First-principles data

In the lab, PtS (P42/mmc) shows a volume of 18.36 Å³/atom (diffraction). According to SCAN, PtS (P42/mmc) has a volume per atom of 18 Å³/atom. According to PBE, zinc-blende SiGe (F-43m) has a hole effective mass m_h* harmonically averaged over directions of 0.150 m_0.